Computed values

Compound & Space group & Case & experiment & Functional & Computed band gap [eV] \\
\hline
Sr2Ir3Ge & R-3m & - & - & DFT-HSE06 & 0.00 \\
Mg1 Pb3 S5 Sn1 & R3m, #160 & - & - & DFT-HSE06 & 0.53 \\
K4ZnP2 & R-3m & - & - & GW (G0W0@PBEsol) & 1.98 \\
RuB & Immm & - & - & PBEsol+DMFT & 0.00 \\
zinc-blende MgS & - & - & - & PBE0 & 5.24 \\
Cd1 Mg1 S4 Zn2 & I$\bar{4}$2m, #121 & - & - & DFT-HSE06 & 3.17 \\
Ga2 Na2 O2 S1 Se1 & Pm, #6 & biaxial ε$_∥$ = +1%, (001) plane & - & DFT-HSE06 & 3.53 \\
Pb3SeTe2 & Immm & +2% biaxial strain in the (001) plane, other dimensions held & - & rVV10 & 0.48 \\
Al1 Ga1 In1 P3 & Imm2, #44 & - & - & DFT-PBEsol & 1.42 \\
Ag1 La1 S3 Sr1 & C2/m, #12 & - & - & MS-B86bl & 1.41 \\
Sc3Zn4Si2 & P-62m & - & - & vdW-DF-cx & 0.00 \\
Ta$_2$AlC MAX phase & - & biaxial ε$_∥$ = +2.4%, (10$\bar{1}$0) plane & unstrained Ta2AlC (211 MAX phase, P63/mmc): band gap = 0 eV (a metal, no gap) & DFT-HSE06 & 0.00 \\
O6 Pt1 Se1 Sr1 & P312, #149 & fixed SrPtWO$_6$ cell & - & PBE0 & 4.25 \\
In2Al2NAs3 & P3m1 & on the lattice of In2Al2NP3 & - & DFT-PBEsol & 0.00 \\
As4 La2 Ni3 Pd1 & C222, #21 & - & - & HISS+SOC & 0.00 \\
chalcopyrite AgAlSe$_2$ & I$\bar{4}$2d, #122 & pressure: 1 GPa & AgAlSe2 (I-42d) at ambient pressure: band gap = 2.55 eV & HISS+SOC & 2.79 \\